Compound, Symmetry, System, measured, Functional, Remark, Result
InSc3Y2N6, No. 99, "cadmium on the indium site (Cd_In), 1 in 4", -, PBEsol, doubtful, substitution energy 1.1 eV
Pd2Pt4V, No. 12, "(110) surface, 10.5 Å film", -, optPBE-vdW, -, workfunction 5.3 eV
Mo5NbTiTa, No. 42, -, -, PBEsol, -, cell volume per atom 16 Å^3/atom
Sc3Co2Zn3, P-62m, "neutral Zn vacancy, 24-atom cell, from the pure elements", -, r2SCAN, -, formation enthalpy 1.3 eV
PbCd2ZnSe4, Cm, "(010) surface, 6.4 Å film", -, HSE06, -, calculated Eg 2.3 eV
TeSe5, No. 5, -, -, LDA, doubtful: it includes the strain energy of another functional's geometry, enthalpy of formation 0.0 eV/atom
ZnPtBa, No. 187, "(11-20) surface, 17.5 Å film", -, MS1, -, calculated Eg 0.0 eV
GaIn6P5As2, No. 8, "antimony on the arsenic site (Sb_As) (site 1 of 2), 1 in 6", -, HSE06, -, calculated largest eigenvalue gap in the neighborhood of the Fermi level 0.471 eV; calculated ε(lowest unoccupied) − ε(highest occupied) 0.471 eV
alpha-As2Te3, -, "niobium on the arsenic site (Nb_As) (3-fold site), 1 in 12", -, r2SCAN+D3(BJ), "doubtful: the moment doesn't fit the electron count, so bands are partly filled on this k-mesh", net spin magnetization integrated over the cell 0.758 Bohr magnetons; largest local magnetic moment (spin contribution) 0.631 Bohr magnetons
Ti2GeN, No. 166, "neutral germanium vacancy (V_Ge), 28-atom cell, from the pure elements", -, PBEsol, -, formation enthalpy 1.6 eV
HfTi4N4, I4/m, "neutral Ti-on-Hf antisite, 36-atom cell, from the pure elements", -, PET-OMAD-S (machine-learned potential), -, formation enthalpy -0.2 eV
Al4Ni2CoIr, No. 166, "neutral cobalt on the nickel site (Co_Ni), 32-atom cell", -, r2SCAN, doubtful: the result may have an error that comes from the set-up or the analysis, average outward displacement of the defect's nearest neighbors -0.008 Å
Pb7SSe4Te2, No. 107, "neutral selenium vacancy (V_Se) (site 4 of 4), 28-atom cell, from the pure elements", -, AM05, doubtful: it includes the strain energy of another functional's geometry, formation enthalpy 1.9 eV
MgHfBi, -, "(100) film, about 11 Å thick ({110} on the underlying tetragonal axes)", -, HISS, -, average DOS within approximately ±0.2 eV of the Fermi level 0.320 states/eV per atom
BaAu2InSn, P4/nmm, "(110) surface, 7.3 Å film", -, r2SCAN, -, workfunction 3.6 eV
In8TeS2Se5, No. 6, -, -, rVV10, -, lowest optical phonon frequency at Γ (imaginary shown as negative) 31.30 cm⁻¹
alpha-AuTi, -, "zirconium on the gold site (Zr_Au), 12.5% Zr", -, HSE06, -, average DOS within approximately ±0.4 eV of the Fermi level 0.533 states/eV per atom
Sn3Ni2IrLa3, No. 189, -, -, MACE-MPA-0 (machine-learned potential), -, lowest optical phonon frequency at Γ (imaginary shown as negative) 71.07 cm⁻¹
VAl2O5, No. 63, -, -, PBEsol, -, cell volume per atom 10 Å^3/atom
Sn2Nb2S7Se, No. 156, "bismuth on the niobium site (Bi_Nb) (next to 3 S and 3 Se), 1 in 6", -, PBEsol+DMFT, -, maximum long-time d-shell magnetic moment in the paramagnetic phase 0.309 Bohr magnetons; max. d-shell μ_inst 1.703 Bohr magnetons
Hg4SiSe6, No. 9, "germanium on the silicon site (Ge_Si), 1 in 4", -, HSE06, -, substitution energy 0.7 eV
Pd3Ta, No. 11, -, Pd3Ta (I4/mmm): formation enthalpy = -0.3742 eV/atom (direct synthesis calorimetry at 1473 K), PET-MAD-S 1.6 (machine-learned potential), -, enthalpy of formation -0.5 eV/atom
rhombohedral perovskite CoLaO3, -, "yttrium on the lanthanum site (Y_La), 1 in 8", "undoped CoLaO3 (rhombohedral distorted perovskite, R-3c): band gap = 0.6 eV", DD-RSH-CAM, -, calculated largest eigenvalue gap in the neighborhood of the Fermi level 4.178 eV; calculated ε(lowest unoccupied) − ε(highest occupied) 4.178 eV
Al5P2Sb3, No. 119, -, -, HSE06, -, calculated largest eigenvalue gap in the neighborhood of the Fermi level 1.293 eV; calculated ε(lowest unoccupied) − ε(highest occupied) 1.293 eV
Mo3Nb2Ta, No. 38, -, -, HSEsol, -, calculated Eg 0.0 eV
VMoF6, R-3, "neutral V vacancy, 32-atom cell", -, GW (G₀W₀@r2SCAN), -, calculated largest eigenvalue gap in the neighborhood of the Fermi level 1.583 eV; calculated ε(lowest unoccupied) − ε(highest occupied) 1.583 eV
GaPd8Te2, No. 2, "(010) surface, 12.0 Å film", -, HSE06, -, workfunction 4.6 eV
Au3Pd3Mg, No. 176, "(10-10) surface, 12.8 Å film", -, WC, -, workfunction 4.7 eV
Mg2CuInS4, I-42m, "(100) surface, 11.2 Å film", -, HSE06, -, average distance from each atom to its closest neighbor 2.393 Å; height difference between the highest and lowest nuclei in the film 11.28 Å; shortest nearest-neighbor distance 2.133 Å
Ti2Gd2O7 pyrochlore, -, "hafnium on the titanium site (Hf_Ti), 1 in 8", -, HSE06, -, net spin magnetization integrated over the cell 56 Bohr magnetons; largest local magnetic moment (spin contribution) 6.914 Bohr magnetons
Zn2Au2Ni, No. 12, "(001) surface, 5.3 Å film", -, LDA, doubtful: it includes the strain energy of another functional's geometry, surface energy per unit area 1.5 J/m2
AlZr6O, No. 148, "(11-20) surface, 8.4 Å film", -, HSE06, -, average DOS within approximately ±0.2 eV of the Fermi level 0.776 states/eV per atom